Simulation summary

Ga2TeSe in R3m, sheet, 3 layers by PBEsol+D3(BJ) -> theoretical electronic band gap 0.54 eV; vs measured: GaTe0.5Se0.5 (alloy, monoclinic, C2/m): band gap 1.8 eV (nanostructure, photoluminescence)
IrCu in R-3m, (11-20) surface, 4.0 Å film by DFT-r2SCAN -> theoretical electronic band gap 0.00 eV